First-principles data

magnesium tin selenide (Mg3Sn2Se5) (No. 166) / DFT (PBEsol) / volume 22.9 Å³ per atom
gold thallium bromide (AuTlBr4) (No. 12) / rVV10 / volume 33.0 Å³ per atom
yttrium titanium nitride (YTi2N3) (No. 164) / HISS / volume 10.7 Å³ per atom
ZnZr3 (Pmmn) / DFT (PBEsol) / volume 20.0 Å³ per atom
LaAgIn5 intermetallic (No. 123) / hybrid DFT (HSE06) / volume 25.9 Å³ per atom
AsBr5ClMgRb (No. 1) / PET-OMat-S (machine-learned potential) / volume 35.5 Å³ per atom
LaAlO3 (Imma) / PET-OMAD-S (machine-learned potential) / volume 11.0 Å³ per atom [expt.: LaAlO3 (Pm-3m): volume 11.08 Å³/atom (diffraction)]
GeN2PV4 (No. 187) / r2SCAN-L / volume 11.4 Å³ per atom